Calculated properties

Crystal	Space group	System	Method	Theoretical band gap [eV]	experimental value
In2ZnAu	P63/mmc, no. 194	-	HSE06	0.00	-
Ga3Al4P6Bi	R3m, no. 160	-	r2SCAN	0.00	-
HgCdMg2S3Se	Pm, no. 6	-	HSE06	2.09	-
YAgSSe	Cmm2	-	evGW0@PBEsol	1.82	-
RhRu	P4/nmm, no. 129	-	PBEsol+SOC	0.00	-
ordered Mg0.75Zn0.25O	Pm-3m, no. 221	-	PBEsol+D3	2.32	-
SnS	Pnma, no. 62	-	WC	0.58	band gap = 1.08 eV (orthorhombic)
AlIrS	Pmn21, no. 31	on the lattice of IrGaS	TASK	0.90	-
ZrSn4S4Se6	P3m1, no. 156	-	r2SCAN+D3(BJ)	0.95	-
1T-HfSe2	P-3m1	-	TASK	1.33	band gap = 1.13 eV
ZrAuAl	P63/mmc	-3% uniaxial strain along [11-20]	HSEsol	0.00	-
AuRbSeS2	C2/c, no. 15	-	DD-RSH-CAM	3.05	-
Sc2CuLiS4	I-42m, no. 121	on the lattice of LiCuSc2Se4	HSE12	3.23	-
MgZn2In2Se6	P1	+2% biaxial strain in the (100) plane, other dimensions held	AK13	2.11	-
Li3PO4	I-42m, no. 121	-	DD-r2SCANH	10.58	Li3PO4 (Pnma): optical gap = 8.37 eV (single crystal, 78 K, optical absorption edge at K = 100 cm-1)
H4PbNCl3	R3, no. 146	-	LMBJ	3.92	-
wurtzite-derived Mg2SbN3	Cmc21	-1.6% uniaxial strain along [001]	r2SCANh	2.63	-
W4C2SiGe	P-6m2	-	HSE06	0.00	-
TaB2	P63/mmc, no. 194	-	HSE06	0.00	TaB2 (P6/mmm): band gap = 0 eV (metallic, no gap)
ZrSi2C3	Pmm2, no. 25	-	PBEsol	0.00	-
KNaCu2Se2	P-3m1	-	r2SCANh	1.19	-
Ta2AlScO8	Cmmm, no. 65	-	evGW@r2SCAN	4.87	-
Au2RbCsSe2	Amm2, no. 38	-	DSH	3.47	-
SnZnSSe	Cm, no. 8	-	PBEsol	1.25	-